Calculations on CrTa$_2$CN$_2$ (Imm2, #44) with DFT (PBEsol) yield a density of electronic states g(E) within roughly 0.2 eV on either side of the Fermi level of 0.397 states/eV per atom, a spin polarisation near the Fermi level of -0.06 % and a maximum atom-resolved spin moment of 1.533 μB.
With SevenNet-0 (machine-learned potential), we obtain for tungsten trioxide (P4/nmm, #129) (-3% (001) biaxial strain, out-of-plane dimension fixed) (remark: without LO-TO splitting) a highest Γ-point phonon frequency of 1110 cm⁻¹.
Calculations on galena (PbS) (Fm-3m) (+1% biaxial strain in the (001) plane) with DFT-LDA (remark: without LO-TO splitting) yield a highest Γ-point phonon frequency of 59 cm⁻¹. Experimentally, unstrained PbS (Fm-3m) has a highest zone-centre phonon of 65.04 cm⁻¹ (300 K, zone-centre TO phonon).
Calculations on RuPd$_2$Ni$_3$Si$_3$ (Amm2, #38) (-1.5% (001) biaxial strain) with r2SCAN meta-GGA yield a density of electronic states g(E) within roughly 0.2 eV on either side of the Fermi level of 0.417 states/eV per atom.
Calculations on rocksalt silver bromide (Fm-3m, #225) (+1% (111) biaxial strain, out-of-plane dimension fixed) with PW91 (remark: without LO-TO splitting) yield a highest Γ-point phonon frequency of 64 cm⁻¹. As measured, unstrained AgBr (Fm-3m) has a highest zone-centre phonon of 79 cm⁻¹ (290 K, far-infrared reflection).
With PBE0@PBE, we obtain for antifluorite rubidium selenide (+2.4% (110) biaxial strain, out-of-plane dimension fixed) a computed bandgap of 3.2 eV.
Calculations on Ti$_2$VCN$_2$ (C2/m, #12) with GFN1-xTB (tight binding) yield a volume of 9 A^3/atom.
Calculations on rocksalt silver chloride (Fm-3m, #225) with MS2 yield a bulk modulus B of 50 GPa. Experiment gives it a bulk modulus of 44.1 GPa (298 K, adiabatic).
Calculations on FeMn$_2$Pt (Pmmm, #47) (using the FePd$_2$Pt cell parameters) with DFT (PBEsol) yield a Fermi-surface average of v$_F$ of 2.238 10⁵ m/s, a spin polarisation near the Fermi level of -13.17 % and a maximum atom-resolved spin moment of 3.351 μB.
Calculations on LaAlSi (I4$_1$md, #109) with SevenNet-0 (machine-learned potential) yield a volume of 23 A^3/atom.
Calculations on rock-salt SrTe (Fm-3m) (+3% biaxial strain in the (001) plane) with WC (remark: doubtful) yield a m$_e$* of 0.36 m_e.
With PBE+D3(BJ), we obtain for ordered In$_{0.5}$Ga$_{0.5}$S (P-6m2, #187) a stiffness matrix element C13 of 12.16 GPa, a stiffness matrix element C33 of 40.17 GPa and a stiffness matrix element C44 of 9.82 GPa.
With PW91, we obtain for Fe$_3$Sn (Fm-3m, #225) a volume of 14 A^3/atom. Experimentally, Fe3Sn (P63/mmc) has a volume of 13.98 Å³/atom (diffraction).
With GFN1-xTB (tight binding), we obtain for 4H-SiC (P63mc) (-3.6% biaxial strain in the (0001) plane) a m$_e$* of 0.52 m_e. Measurements on unstrained SiC (4H, P63mc) find an electron mass of 0.36 m_e (300 K).
With MACE-MPA-0 (machine-learned potential), we obtain for KLaSn$_2$O$_6$ (P4/mmm, #123) (+2.4% (001) biaxial strain, out-of-plane dimension fixed) an energy relative to the unstrained structure of 15.54 meV/atom and a mean biaxial stress (tension positive) of 7.004 GPa.
With GFN1-xTB (tight binding), we obtain for B$_2$NAs (P-6m2, #187) (remark: doubtful: it relaxed to a cell whose proportions differ from the given one's by over 8%) a stiffness matrix element C11 of -1185 GPa, a stiffness matrix element C12 of 1920 GPa, a stiffness matrix element C13 of 13.20 GPa, a stiffness matrix element C33 of 43.55 GPa and a stiffness matrix element C44 of 8.39 GPa.